First-principles data

With DFT-LDA, we obtain for orthorhombic WMo₂ (space group Cmmm) a lattice constant a of 4.407 Å, a lattice constant b of 13.22 Å, a lattice constant c of 3.114 Å, a density of 13.76 g/cm³, a mean distance to the nearest neighbour of 2.696 Å and a shortest distance between two atoms of 2.696 Å.

In the lab, NaPN2 (I-42d) shows a = 4.972, c = 6.976 Å (quoted from Landskron et al.). Calculations on chalcopyrite NaPN2 (space group I-42d) with GGA-PBEsol yield a lattice constant a of 4.967 Å, a lattice constant c of 7.011 Å, a density of 3.148 g/cm³, a mean distance to the nearest neighbour of 1.833 Å and a mean distance from P to its 4 nearest neighbours of 1.644 Å.

Calculations on Bi substituting for Ge in scheelite HfGeO₄ (1/4 substitution) with GGA-PBE yield a lattice constant a of 5.022 Å, a lattice constant c of 10.71 Å, a mean distance from the doped site to its 4 nearest neighbours of 2.121 Å and a change in volume per atom of 5.737 %.

Calculations on orthorhombic TiMoSi₂ (space group Pmn2₁) with r²SCAN yield a lattice constant a of 3.942 Å, a lattice constant b of 6.051 Å and a lattice constant c of 4.837 Å.

When unstrained TaN (P-6m2) is measured, a = 2.938, c = 2.883 Å (diffraction). Calculations on hexagonal TaN (space group P6̄m2) (with -2.4% equibiaxial strain applied parallel to (0001)) with GGA-PBEsol yield a lattice constant a of 2.854 Å and a lattice constant c of 2.899 Å.

With GGA-PBE, we obtain for Ga substituting for Si (next to 1 Ge and 3 Si) in trigonal Si₂CGe (space group P3m1) (12.5% Ga doping) a lattice constant a of 3.503 Å, a lattice constant c of 6.051 Å, a mean distance from the doped site to its 4 nearest neighbours of 2.342 Å and a change in volume per atom of -0.115 %.

With GGA-PBEsol, we obtain for Ge substituting for Si in stishovite (SiO₂) (1/8 substitution) a lattice constant a of 4.224 Å, a lattice constant c of 2.709 Å, a mean distance from the doped site to its 6 nearest neighbours of 1.861 Å and a change in volume per atom of 2.408 %.

With r²SCAN, we obtain for B substituting for C (next to 6 Ta) in TiTa3Al2C2 (space group P3m1) (1 in 8) a lattice constant a of 3.077 Å, a lattice constant c of 13.90 Å, a mean distance from the doped site to its 6 nearest neighbours of 2.196 Å and a change in volume per atom of 0.589 %.

Calculations on Cl substituting for C in 211 MAX phase Zr₂AlC (1/8 substitution) with GGA-PBEsol yield a lattice constant a of 3.315 Å, a lattice constant c of 14.45 Å, a mean distance from the doped site to its 6 nearest neighbours of 2.435 Å and a change in volume per atom of 0.959 %.

Calculations on hexagonal TaNbN₂ (space group P6̄m2) with GGA-PBE yield a lattice constant a of 2.973 Å, a lattice constant c of 5.592 Å, a density of 11.71 g/cm³, a mean distance to the nearest neighbour of 2.213 Å and a shortest distance between two atoms of 2.212 Å.

Calculations on a slab cut parallel to the (101) plane of CuO (ca. 8 Å thick) with GGA-PBEsol yield a lattice constant a of 2.897 Å, a lattice constant b of 5.866 Å, a mean distance to the nearest neighbour of 1.856 Å and a height between the outermost atoms of 6.057 Å.

With GGA-PBEsol, we obtain for N substituting for O (next to 2 Ge and 1 Si) in orthorhombic GeSiO₄ (space group Cmmm) (1/16 substitution) a lattice constant a of 6.083 Å, a lattice constant b of 6.156 Å, a lattice constant c of 2.788 Å, a mean distance from the doped site to its 3 nearest neighbours of 1.856 Å and a change in volume per atom of 0.977 %.

Measurements on AlAs (F-43m) find a density of 3.7 g/cm³. Calculations on wurtzite AlAs with GGA-PBE yield a lattice constant a of 4.047 Å, a lattice constant c of 6.651 Å, a density of 3.587 g/cm³, a mean distance to the nearest neighbour of 2.481 Å and a shortest distance between two atoms of 2.481 Å.

With GGA-PBEsol, we obtain for O substituting for N in B1 AlN (1/16 substitution) a lattice constant a of 4.076 Å, a mean distance from the doped site to its 6 nearest neighbours of 2.095 Å and a change in volume per atom of 2.007 %.

With GGA-PBE, we obtain for hexagonal Pt₂B (space group P6₃/mmc) a lattice constant a of 2.940 Å, a lattice constant c of 10.42 Å, a density of 17.07 g/cm³, a mean distance to the nearest neighbour of 2.198 Å and a shortest distance between two atoms of 2.198 Å.

With GGA-PBEsol, we obtain for tetragonal YSc₂InN₄ (space group P4mm) a lattice constant a of 3.269 Å and a lattice constant c of 9.286 Å.